Computed values

Compound & Space group & Case & Theory & Volume [Å³ per atom] & lab value \\
\hline
marcasite-type RuSb2 & Pnnm & -1% biaxial strain in the (001) plane & r²SCAN & 21 & unstrained RuSb2 (Pnnm): volume 21.05 Å³/atom (diffraction) \\
MnCoAlSi & F$\bar{4}$3m, no. 216 & +1.5% strain applied along the [111] axis & vdW-DF-C09 & 11 & - \\